DFT results

At the r²SCAN level, hexagonal SrPdIn (space group P-62m) shows a mean atomic volume of 24.9 Å3/atom.
At the r²SCAN level, orthorhombic Ta3Nb2Fe (space group Cmmm) (magnetic moments reversed on every other (001) plane) shows a mean atomic volume of 16.9 Å3/atom.
Experiment gives unstrained ZrSe3 (P21/m) a volume of 23.89 Å³/atom (diffraction). At the GFN1-xTB (tight binding) level, monoclinic ZrSe3 (space group P2_1/m) (ε_[001] = +0.8%, uniaxial) (remark: doubtful: it relaxed to a cell whose proportions differ from the given one's by over 8%) shows a mean atomic volume of 22.1 Å3/atom.
At the LDA level, hexagonal MgZnGe (space group P6_3/mmc) shows a mean atomic volume of 17.6 Å3/atom.
Experiment gives BaCu2O2 (I41/amd) a volume of 16.48 Å³/atom (diffraction). According to vdW-DF-C09, tetragonal BaCu2O2 (space group I4_1/amd) has a mean atomic volume of 16.1 Å3/atom.
According to PBEsol, hexagonal Sc5Ge3 (space group P6_3/mcm) has a mean atomic volume of 19.5 Å3/atom.
According to HSE06+D3, monoclinic RuO4 (space group C2/c) (at a pressure of 3 GPa) has a mean atomic volume of 13.8 Å3/atom.
According to MACE-MPA-0 (machine-learned potential), YCu2BiO2Se2 (space group Cmm2) (at 10 GPa) has a mean atomic volume of 15.7 Å3/atom.
According to PBEsol, ScTaO4 (space group Cmmm) (-1% uniaxial strain along [010]) has a mean atomic volume of 11.7 Å3/atom.
At the PBEsol level, tetragonal PdCuSn4 (space group P4/mmm) (ε_[001] = -0.75%, uniaxial) shows a mean atomic volume of 21.9 Å3/atom.
According to r²SCAN, ScHf2VC4 (space group P2/m) (-3% biaxial strain in the (010) plane) has a mean atomic volume of 11.0 Å3/atom.
At the PBEsol level, hexagonal Sc7P3 (space group P6_3mc) shows a mean atomic volume of 19.0 Å3/atom.
At the MACE-MPA-0 (machine-learned potential) level, LiNi2 (space group Imma) shows a mean atomic volume of 10.9 Å3/atom.
At the GAM level, Hg4ZnSe4Te (space group Imm2) (-2% biaxial strain in the (001) plane) shows a mean atomic volume of 32.0 Å3/atom.
According to MACE-MPA-0 (machine-learned potential), tetragonal TiPd2 (space group I4/mmm) has a mean atomic volume of 15.7 Å3/atom.
According to SevenNet-0 (machine-learned potential), monoclinic ordered SnS0.2Se0.8 (space group C2/m) (at a pressure of 3 GPa) has a mean atomic volume of 25.8 Å3/atom.
At the LDA level, tetragonal TaCoAg2Al4 (space group P4/mmm) shows a mean atomic volume of 14.7 Å3/atom.
According to SevenNet-0 (machine-learned potential), tetragonal Ti4Mn3Fe (space group I4/mmm) (ε_[001] = -1.6%, uniaxial) has a mean atomic volume of 13.1 Å3/atom.
According to PBEsol, HfGe2SiO8 (space group Immm) has a mean atomic volume of 9.9 Å3/atom.
At the AM05 level, MgZr3As (space group Pm-3m) shows a mean atomic volume of 24.9 Å3/atom.
According to PBEsol, Sr2Ca2Sb2Se (space group I4/mmm) has a mean atomic volume of 33.6 Å3/atom.
At the r²SCAN level, monoclinic CuAgAl2S3Te (space group Pm) shows a mean atomic volume of 22.3 Å3/atom.
At the r²SCAN level, LiNbIrAl (space group F-43m) shows a mean atomic volume of 14.5 Å3/atom.
At the PBEsol level, rhombohedral CuSnBi (space group R-3m) (at a pressure of 1.5 GPa) shows a mean atomic volume of 23.2 Å3/atom.